Computed values

Q: What does a learned potential, on a structure that the potential relaxed and DFT didn't give for Au2Ti4N3 (#164)?
A: The volume by a learned potential, on a structure that it relaxed and DFT didn't is 11.87 Å³ per atom, the formation energy by a learned potential, on a structure that it relaxed and DFT didn't is -1.294 eV per atom and the energy above rivals by a learned potential, on a structure that it relaxed and DFT didn't is 54 meV per atom.

Q: What does r²SCAN+rVV10 give for NaCuAl2Te4 (I-4)?
A: The formation energy is -0.5 eV per atom.

Task: estimate the DFT (r2SCAN) result for IrCu2Zn (#160).
Answer: volume 13 Å³ per atom

Task: estimate the DFT (r2SCAN) result for Co2NiPt3(001) (#11).
Answer: work function 5.0 eV

Task: estimate the DFT (r2SCAN) result for Fe2Co13 (#2).
Answer: formation energy 0.0 eV per atom

Task: estimate the r²SCAN+rVV10 result for monoclinic LaS2(100).
Answer: ionization energy 5.7 eV

Task: estimate the hybrid DFT (HSE06) result for Th3HfO8 (#221).
Answer: calculated least direct gap 5.07 eV and calculated band gap with spin-orbit coupling 4.64 eV

Task: estimate the DFT (r2SCAN) result for Ir15Cu (Im-3m) (no spin).
Answer: volume 14 Å³ per atom

Q: What does DFT (r2SCAN) give for BaYCuS3 (#63)?
A: The shear modulus is 31 GPa and the Young's modulus is 79 GPa.

Q: What does G0W0 with spin-orbit coupling give for Be2GaAlSbAsTe2 (#160)?
A: The calculated band gap is 1.4 eV.

Q: What does DFT (r2SCAN) give for the (112) surface of La2ScGaO6 (P21/c)?
A: The surface energy is 1.2 J/m².

Q: What does DFT (r2SCAN) give for KSc8Zr12C16S2Cl6 (#12)?
A: The bulk modulus is 64 GPa.

Task: estimate the r²SCAN+U result for RuO4 (#15).
Answer: volume 16 Å³ per atom

Q: What does DFT (r2SCAN) give for Rh2Se (#225)?
A: The formation energy is -0.1 eV per atom.

Q: What does hybrid DFT (HSE06) give for HfTiO4 (P2/c)?
A: The calculated band gap is 4.9 eV.
As measured, HfTiO4 (orthorhombic, Pbcn) has an optical gap of 3.42 eV (film, annealed, indirect allowed transition, XPS Hf:Ti 0.38:0.62, optical absorption).

Q: What does r²SCAN+rVV10 give for GeSi7 (Pbam)?
A: The shear modulus is 61 GPa and the Young's modulus is 150 GPa.

Task: estimate the DFT (r2SCAN) result for alpha-Bi2Mo3O12.
Answer: volume 14 Å³ per atom
In experiments on it, the volume is 14.13 Å³/atom (296 K, diffraction).

Q: What does DFT (r2SCAN) give for Na15CuSi16O16N16 (#1) (without spin polarization)?
A: The volume is 11 Å³ per atom.

Q: What does hybrid DFT (HSE06) give for AuInS2 (#166)?
A: The calculated least direct gap is 2.06 eV and the calculated band gap with spin-orbit coupling is 1.81 eV.

Q: What does DFT (r2SCAN) give for monazite-type LaAsO4 (P21/c)?
A: The magnetic moment is 0.0 μB per atom.

Task: estimate the DFT (PBEsol) result for CsSc18C9 (#162).
Answer: volume 22 Å³ per atom

Task: estimate the DFT (r2SCAN) result for TaSi2P2SeS(100) (#62).
Answer: surface energy 0.0 J/m²

Task: estimate the r²SCAN, harmonic result for Zr3Ge (P42/n).
Answer: lowest optical phonon at Γ (negative if imaginary) by r2SCAN 62 cm⁻¹, highest phonon at Γ without the LO shift by r2SCAN 244 cm⁻¹, lowest phonon among the waves that double the cell (negative if imaginary) by r2SCAN 40 cm⁻¹, most imaginary phonon (negative, or 0 if there is none) by r2SCAN 0 cm⁻¹, top of the phonon spectrum by r2SCAN 244 cm⁻¹ and mean phonon frequency by r2SCAN 154 cm⁻¹

Task: estimate the DFT (r2SCAN) result for Li17GdTa18CO35 (#8).
Answer: bulk modulus 176 GPa

Task: estimate the hybrid DFT (HSE06) result for PbPdO2 (#74).
Answer: calculated least direct gap 1.37 eV

Task: estimate the DFT (r2SCAN) result for Ni2Cu2Zn3 (#139).
Answer: bulk modulus 156 GPa

Q: What does DFT (r2SCAN) give for Li3MgNbO5(12-1) (#2)?
A: The surface energy is 1.1 J/m².

Task: estimate the DFT (PBEsol) result for Hf2Ru(10-13) (#164).
Answer: work function 3.6 eV

Q: What does r²SCAN+rVV10 give for Li8Ga3C18 (P3m1)?
A: The mean surface energy of the equilibrium shape is 0.61 J/m², the share of the equilibrium shape on its main form of face is 81 %, the flatness of the equilibrium shape is 8.04, the elongation of the equilibrium shape is 1 and the sphericity of the equilibrium shape is 0.49.

Task: estimate the hybrid DFT (HSE06) result for Tl4Sr5O7 (#12).
Answer: calculated band gap 2.8 eV

Task: estimate the hybrid DFT (HSE06) result for CeIn(BO3)2 (#148).
Answer: volume 12 Å³ per atom

Q: What does hybrid DFT (HSE06) give for Mn3(AsO4)2 (#14) (remark: the magnetic order is undecided)?
A: The largest atomic moment is 4.27 μB, the magnetisation is 0.34 T and the lead of parallel spins over the best other order is -12 meV per magnetic atom.